Ga2AlB2N5 (Imm2), at 6 GPa / MS-PBEl / calculated Eg 3.25 eV
defect chalcopyrite CdIn2Te4 (I-4), at 2 GPa / DFT-HSE06 / calculated Eg 1.68 eV [experiment: CdIn2Te4 (I-4) at ambient pressure: band gap 1.26 eV]
PtZrTiSe6 (P312) / DFT-HSE06 / calculated Eg 0.92 eV
K2RbBr3 (P-3m1), lattice fixed to that of RbK2I3 / evGW@r²SCAN / calculated Eg 7.64 eV
AgNi3 (C2/m) / DFT-HSE06 (remark: doubtful: the cell isn't fully relaxed) / calculated Eg 0.00 eV
B2Al4P5As (P3m1), +0.75% biaxial strain in the (0001) plane / MS2 / calculated Eg 1.09 eV
2H-WSe2 / evGW@r²SCAN / calculated Eg 1.45 eV [experiment: band gap 1.2 eV (2H)]
Au3V (P4/mmm) / DFT-HSE06 (remark: not the ground state; doubtful) / calculated Eg 0.00 eV